{"compound": "Ga2AlNAs2", "space_group": "Cm", "method": "SOGGA11", "near-Fermi-level density of states (DOS, window half-width ≈ 0.4 eV) [states/eV per atom]": 0.057}
{"compound": "Ag6 Ca3 Mg1 Sc2", "space_group": "I4mm", "method": "DFT-PBEsol", "near-Fermi-level density of states (DOS, window half-width ≈ 0.4 eV) [states/eV per atom]": 0.661, "largest normal-mode wavenumber at the simulation cell's Brillouin-zone center [cm^-1]": 216.0, "Ca2ScAg3–Mg2ScAg3 mixing energy (P4/mmm endmembers as reference) [meV/atom]": 10.68}
{"compound": "Te4 W3", "space_group": "P63/m", "system": "under uniaxial strain of +3% in the [1-100] direction", "method": "DFT-HSE06", "near-Fermi-level density of states (DOS, window half-width ≈ 0.4 eV) [states/eV per atom]": 0.420, "elastic strain energy [meV/atom]": 3.990, "axial stress under uniaxial loading (tensile positive) [GPa]": 1.751}
{"compound": "Ga1 In2 P3 Y6", "space_group": "C2/m", "method": "r²SCAN+SOC", "near-Fermi-level density of states (DOS, window half-width ≈ 0.4 eV) [states/eV per atom]": 0.440}
{"compound": "B2 Mn1", "space_group": "P63/mmc", "system": "at the lattice parameters of WB2", "method": "DFT (LDA)", "near-Fermi-level density of states (DOS, window half-width ≈ 0.4 eV) [states/eV per atom]": 0.672, "spin polarization near the Fermi level [%]": 34.43, "highest spin magnetic moment among all atomic sites [Bohr magnetons]": 1.867, "expt.": "unstrained B2 Mn1 (P6/mmm): ordered moment 2.6 μB (powder, for Mn, neutron diffraction)"}
{"compound": "Pt4 S1 Se4 Te3", "space_group": "Cm", "method": "DFT (LDA)", "near-Fermi-level density of states (DOS, window half-width ≈ 0.4 eV) [states/eV per atom]": 0.321}
{"compound": "C3 Cd2 Li1 Ti6", "space_group": "Cm", "method": "AM05", "near-Fermi-level density of states (DOS, window half-width ≈ 0.4 eV) [states/eV per atom]": 0.719}
{"compound": "Nb4Rh4Sn3Sb", "space_group": "P-43m", "system": "-1% biaxial strain in the (111) plane", "method": "DFT (LDA)", "near-Fermi-level density of states (DOS, window half-width ≈ 0.4 eV) [states/eV per atom]": 0.862}
{"compound": "SrCu2Ag3", "space_group": "R3m", "method": "DFT-PBEsol", "near-Fermi-level density of states (DOS, window half-width ≈ 0.4 eV) [states/eV per atom]": 0.429, "largest normal-mode wavenumber at the simulation cell's Brillouin-zone center [cm^-1]": 244.6}
{"compound": "Cr1 Fe2 Ir9", "space_group": "P-3m1", "method": "DFT-PBEsol", "remark": "doubtful: two programs disagree under PBEsol", "near-Fermi-level density of states (DOS, window half-width ≈ 0.4 eV) [states/eV per atom]": 1.096, "FeIr3–CrIr3 mixing energy (Pm-3m endmembers as reference) [meV/atom]": 1.781}
{"compound": "Ni1 Ta3", "space_group": "Pm-3n", "method": "DFT-PBEsol", "remark": "doubtful: the average over energy may be far from the value at the Fermi level itself, and can even change the other way", "near-Fermi-level density of states (DOS, window half-width ≈ 0.4 eV) [states/eV per atom]": 1.008}
{"compound": "Ca2 Hf1 P2 Sb2 Zr1", "space_group": "P2/m", "method": "DFT-HSE06", "near-Fermi-level density of states (DOS, window half-width ≈ 0.4 eV) [states/eV per atom]": 0.117, "Ca2HfZrSb4–Ca2HfZrP4 mixing energy (P2/m endmembers as reference) [meV/atom]": 116.5}
{"compound": "Co1 Fe2 Hf3 Pt6", "space_group": "C2/m", "method": "DFT-r2SCAN", "near-Fermi-level density of states (DOS, window half-width ≈ 0.4 eV) [states/eV per atom]": 0.495, "spin polarization near the Fermi level [%]": -57.29, "highest spin magnetic moment among all atomic sites [Bohr magnetons]": 2.658, "HfCoPt2–HfFePt2 mixing energy (P4/mmm endmembers as reference) [meV/atom]": 8.964}
{"compound": "Fe1 Ni4 Pt4", "space_group": "I4/mmm", "method": "DFT-PBEsol", "near-Fermi-level density of states (DOS, window half-width ≈ 0.4 eV) [states/eV per atom]": 1.070, "spin polarization near the Fermi level [%]": -25.61, "Voigt–Reuss–Hill shear modulus [GPa]": 104.4, "Hill-averaged Young's modulus [GPa]": 274.6, "second-order elastic constant C11 [GPa]": 406.2, "second-order elastic constant C12 [GPa]": 138.0}
{"compound": "Ag1 C2 F6 O6 S1 Se1", "space_group": "P1", "method": "r²SCAN+D3(BJ)", "near-Fermi-level density of states (DOS, window half-width ≈ 0.4 eV) [states/eV per atom]": 0.143, "largest normal-mode wavenumber at the simulation cell's Brillouin-zone center [cm^-1]": 1266, "AgC2S2O6F6–AgC2Se2O6F6 mixing energy (P-1 endmembers as reference) [meV/atom]": -0.550}
{"compound": "Ba1 Fe2 O6 Sr1", "space_group": "Fm-3m", "method": "r²SCAN+SOC", "near-Fermi-level density of states (DOS, window half-width ≈ 0.4 eV) [states/eV per atom]": 0.171, "highest spin magnetic moment among all atomic sites [Bohr magnetons]": 3.424, "magnitude of the largest atomic orbital magnetic moment [Bohr magnetons]": 0.013, "BaFeO3–SrFeO3 mixing energy (Pm-3m endmembers as reference) [meV/atom]": 9.995}
{"compound": "C1 Sc1 Y1", "space_group": "P2/m", "method": "LDA (VWN)", "near-Fermi-level density of states (DOS, window half-width ≈ 0.4 eV) [states/eV per atom]": 0.847}
{"compound": "Co1 Fe1 Si1 Ti1", "space_group": "I-4m2", "method": "rVV10", "near-Fermi-level density of states (DOS, window half-width ≈ 0.4 eV) [states/eV per atom]": 0.528, "spin polarization near the Fermi level [%]": 72.77, "highest spin magnetic moment among all atomic sites [Bohr magnetons]": 0.584}
{"compound": "Au2 In1 O4", "space_group": "I41/a", "system": "at the lattice parameters of Cu2InO4", "method": "BEEF-vdW", "near-Fermi-level density of states (DOS, window half-width ≈ 0.4 eV) [states/eV per atom]": 0.418}
{"compound": "Al1 Bi5 In4", "space_group": "I-4", "method": "DFT-r2SCAN", "near-Fermi-level density of states (DOS, window half-width ≈ 0.4 eV) [states/eV per atom]": 0.071}
{"compound": "Co2 N1 Zn2", "space_group": "P4/mmm", "method": "HSE03", "near-Fermi-level density of states (DOS, window half-width ≈ 0.4 eV) [states/eV per atom]": 0.244, "spin polarization near the Fermi level [%]": -30.30, "highest spin magnetic moment among all atomic sites [Bohr magnetons]": 1.191}
{"compound": "Ga1 Si1 Sr1", "space_group": "P-6m2", "method": "r²SCAN+rVV10", "near-Fermi-level density of states (DOS, window half-width ≈ 0.4 eV) [states/eV per atom]": 0.330}
{"compound": "Ga1 In2 Si3 Sr6", "space_group": "C2", "method": "SG4", "near-Fermi-level density of states (DOS, window half-width ≈ 0.4 eV) [states/eV per atom]": 0.472, "Sr2InSi–Sr2GaSi mixing energy (Amm2 endmembers as reference) [meV/atom]": 2.862}
{"compound": "Mn1 N1 Ni2 Sn1", "space_group": "P4/mmm", "method": "DFT (LDA)", "near-Fermi-level density of states (DOS, window half-width ≈ 0.4 eV) [states/eV per atom]": 0.616, "spin polarization near the Fermi level [%]": 31.72, "highest spin magnetic moment among all atomic sites [Bohr magnetons]": 2.226}
{"compound": "antiperovskite Co3MgC", "space_group": "Pm-3m", "method": "OFR2", "remark": "doubtful: the result may have an error that comes from the set-up or the analysis", "near-Fermi-level density of states (DOS, window half-width ≈ 0.4 eV) [states/eV per atom]": 0.684, "spin polarization near the Fermi level [%]": -20.56}
{"compound": "Ga9 Mo2 Ti1", "space_group": "Fmmm", "system": "at the lattice parameters of TiMo2Al9", "method": "r²SCAN+rVV10", "near-Fermi-level density of states (DOS, window half-width ≈ 0.4 eV) [states/eV per atom]": 0.371}
{"compound": "Ag2 Au4 La5 Y1", "space_group": "I4mm", "method": "AM05", "near-Fermi-level density of states (DOS, window half-width ≈ 0.4 eV) [states/eV per atom]": 0.958}
{"compound": "Al1 Co2 Ni1 Ti2", "space_group": "P2/m", "method": "DFT (LDA)", "near-Fermi-level density of states (DOS, window half-width ≈ 0.4 eV) [states/eV per atom]": 0.899}
{"compound": "La1 Os2 Si2", "space_group": "I4/mmm", "system": "at the lattice parameters of TbOs2Si2", "method": "DFT (LDA)", "near-Fermi-level density of states (DOS, window half-width ≈ 0.4 eV) [states/eV per atom]": 0.519}
{"compound": "InSb-IV", "space_group": "Cmcm", "system": "-1.2% uniaxial strain along [100]", "method": "AM05", "near-Fermi-level density of states (DOS, window half-width ≈ 0.4 eV) [states/eV per atom]": 0.373}
{"compound": "Ga1 In2 Sc3", "space_group": "P4/mmm", "method": "DFT-PBEsol", "near-Fermi-level density of states (DOS, window half-width ≈ 0.4 eV) [states/eV per atom]": 0.830, "largest normal-mode wavenumber at the simulation cell's Brillouin-zone center [cm^-1]": 263.9}
{"compound": "GaBi", "space_group": "P4/nmm", "system": "on the lattice of InBi", "method": "DFT-HSE06", "near-Fermi-level density of states (DOS, window half-width ≈ 0.4 eV) [states/eV per atom]": 0.269}